{"formula": "ThCr2Si2-type BaRu2As2", "sg": "I4/mmm", "xc": "DFT-LDA", "volume per atom [Å³ per atom]": 20.3}
{"formula": "Mn4Ca5CO13", "sg": "Pm, monoclinic", "xc": "PBE+U", "volume per atom [Å³ per atom]": 12.3}
{"formula": "L12 MnNi3", "sg": "Pm-3m", "xc": "GGA-PBE", "volume per atom [Å³ per atom]": 11.3, "measured": "volume 11.60 Å³/atom (diffraction)"}
{"formula": "Sn7Si5", "sg": "P3m1", "case": "-1% biaxial strain in the (0001) plane", "xc": "PET-OMAD-S (machine-learned potential)", "volume per atom [Å³ per atom]": 27.7}
{"formula": "TaGaSr2O6", "sg": "I4/m, tetragonal", "case": "uniaxial strain ε = -3% along [001]", "xc": "PET-OMat-S (machine-learned potential)", "volume per atom [Å³ per atom]": 12.6, "measured": "unstrained TaGaSr2O6 (I4/m): volume 12.27 Å³/atom (298 K, diffraction)"}
{"formula": "Ag3LiCl4", "sg": "P-43m, cubic", "case": "-1% (001) biaxial strain", "xc": "GGA-PBE", "volume per atom [Å³ per atom]": 25.8}
{"formula": "Sb", "sg": "P63/mmc, hexagonal", "xc": "GGA-PBEsol", "volume per atom [Å³ per atom]": 26.0, "measured": "volume 25.11 Å³/atom (diffraction)"}
{"formula": "rock-salt SnSe", "sg": "Fm-3m", "xc": "r²SCAN+rVV10", "volume per atom [Å³ per atom]": 26.7, "measured": "volume 27.27 Å³/atom (diffraction)"}
{"formula": "SnZrO3", "sg": "R3m", "case": "-0.5% biaxial strain in the (0001) plane", "xc": "GGA-PBEsol", "volume per atom [Å³ per atom]": 14.4}
{"formula": "SnSi7", "sg": "P-4m2, tetragonal", "xc": "GGA-PBEsol", "volume per atom [Å³ per atom]": 22.0}
{"formula": "Ti8C5", "sg": "R-3m, rhombohedral", "case": "+1.5% (0001) biaxial strain", "xc": "GFN1-xTB (tight binding)", "volume per atom [Å³ per atom]": 12.0}
{"formula": "VNb3S4Se4", "sg": "P-3m1", "xc": "PBE+D3(BJ)", "volume per atom [Å³ per atom]": 19.0}
{"formula": "PbGa2O4", "sg": "Cc", "xc": "GGA-PBEsol", "volume per atom [Å³ per atom]": 15.1, "measured": "PbGa2O4 (P1): volume 15.07 Å³/atom (diffraction)"}
{"formula": "In2PAs", "sg": "Cm", "case": "+1% uniaxial strain along [100]", "xc": "DFT-LDA", "volume per atom [Å³ per atom]": 26.4}
{"formula": "Hf2ZrTaSi4", "sg": "Pmm2", "xc": "PET-MAD-S 1.6 (machine-learned potential)", "volume per atom [Å³ per atom]": 17.3}
{"formula": "Mn3Ga2Al10", "sg": "Cm", "xc": "GGA-PBE", "volume per atom [Å³ per atom]": 14.6}